Compound	Symmetry	System	Method	Remark	Result	experiment
CsVSSe2	P-1	(010) surface, 13.1 Å film	r2SCAN+rVV10	-	max. atomic spin moment ms 1.441 Bohr magnetons	-
Y₂MnAsO₈(100) surface	I4̄m2	d_slab = 3.5 Å	DFT-HSE06	-	max. atomic spin moment ms 1.633 Bohr magnetons	-
In15PdSb16	I-43m	-	DFT (LDA)	doubtful	max. atomic spin moment ms 0.002 Bohr magnetons	-
ZnVO3	Cmcm	(010) surface, 20.3 Å film	BEEF-vdW	-	max. atomic spin moment ms 1.003 Bohr magnetons	-
NpSeO₅	P2₁/m	-	rVV10+U	-	max. atomic spin moment ms 0.814 Bohr magnetons	-
FrMnBr₃(101̄0) surface	P6₃/mmc	d_slab = 19.8 Å	DFT-HSE06	not the ground state	max. atomic spin moment ms 4.660 Bohr magnetons	-
CaGd₂O₄	Fd3̄m	-	DFT-r2SCAN	-	max. atomic spin moment ms 6.748 Bohr magnetons	-
VSn2O6	C2/m	-	LAK	-	max. atomic spin moment ms 1.023 Bohr magnetons	-
RbGeSbBr6	P312	neutral Li interstitial, 27-atom cell	WC	doubtful: the cell's symmetry or starting geometry may have kept it from a lower structure	max. atomic spin moment ms 0.545 Bohr magnetons	-
Mn₂Fe₅Al(100) surface	I4/mmm	d_slab = 9.7 Å	DFT-HSE06	-	max. atomic spin moment ms 3.724 Bohr magnetons	-
CsCrVCl₆(112̄0) surface	P312	d_slab = 12.4 Å	DFT-r2SCAN	-	max. atomic spin moment ms 3.231 Bohr magnetons	-
AgFeS₂O₈	C2/m	-	DFT-r2SCAN	not the ground state	max. atomic spin moment ms 4.078 Bohr magnetons	-
ScAlNb₂O₈	Cm	V_{O}⁰ (site 3 of 8), supercell size: 36 atoms	DFT-r2SCAN	doubtful: the result may have an error that comes from the set-up or the analysis	max. atomic spin moment ms 0.599 Bohr magnetons	-
Ca₂MnI₆	P3̄1m	-	r2SCAN+rVV10	-	max. atomic spin moment ms 4.656 Bohr magnetons	-
HfNb₂Cr₂N₅	R3m	Mo_{Cr} (site 1 of 2), 1 of 8 replaced	DFT-r2SCAN	-	max. atomic spin moment ms 2.410 Bohr magnetons	-
TiVO4	Pmma	(110) surface, 4.0 Å film	DFT-HSE06	-	max. atomic spin moment ms 0.790 Bohr magnetons	-
CoZnO₂	Pc	-	HSEsol	-	max. atomic spin moment ms 2.428 Bohr magnetons	-
NiC2O4	P21/c	-	DFT-r2SCAN	not the ground state	max. atomic spin moment ms 1.710 Bohr magnetons	-
sinoite (Si₂N₂O)	-	Nb_{Si}, 1 of 16 replaced	DFT-HSE06	doubtful: two programs disagree under PBEsol	max. atomic spin moment ms 0.483 Bohr magnetons	-
spinel GeCu2O4	I41/amd	-	PBEsol+SOC	-	max. atomic spin moment ms 0.544 Bohr magnetons; magnitude of the largest atomic orbital magnetic moment 0.033 Bohr magnetons	ordered moment 0.89 μB (for Cu, roughly, at 2 K, by neutron diffraction, on a powder)
AuCoF6	P-1	sheet, 1 layer	DFT-HSE06	-	max. atomic spin moment ms 3.147 Bohr magnetons	-
Sr₂Ta₂O₇	C2/m	Cl_{O} (3-fold site), 1 of 21 replaced	DFT-HSE06	doubtful: differences from other cells or methods may come from unequal k-meshes, smearings or other settings	max. atomic spin moment ms 0.248 Bohr magnetons	-
zincblende MgSe	F4̄3m	Er_{Mg}, 1 of 27 replaced	LC-ωPBE	-	max. atomic spin moment ms 1.975 Bohr magnetons	-
Nb2MoSe4Te2	P3m1	-	DFT (LDA)	doubtful: a missing or small moment may come from starting with too little spin, or none	max. atomic spin moment ms 0.000 Bohr magnetons	-
La2ZnCrO6	R-3	(11-20) surface, 8.3 Å film	r2SCAN+rVV10	-	max. atomic spin moment ms 1.728 Bohr magnetons	-
CsMg₄As₃	P4/mmm	V_{As}⁰ (8-fold site), supercell size: 32 atoms	LAK	-	max. atomic spin moment ms 0.017 Bohr magnetons	-
Ba₃NiO₄	R3̄c	-	optB88-vdW	-	max. atomic spin moment ms 1.248 Bohr magnetons	-
Co3Ag2Al	C2/m	(100) surface, 16.2 Å film	DFT-PBEsol	-	max. atomic spin moment ms 1.695 Bohr magnetons	-
MgVO₂	I4₁/amd	-	DFT (LDA)	-	max. atomic spin moment ms 2.644 Bohr magnetons	-
CuGeO₃	C2/m	-	r2SCAN+D3(BJ)	not the ground state	max. atomic spin moment ms 0.690 Bohr magnetons	-
Rb₂MgCrH₆	P3̄m1	-	DFT-HSE06	doubtful: two programs disagree under PBEsol	max. atomic spin moment ms 1.587 Bohr magnetons	-
TiMnSe4	C2/m	sheet, 2 layers	DFT-HSE06	-	max. atomic spin moment ms 3.720 Bohr magnetons	-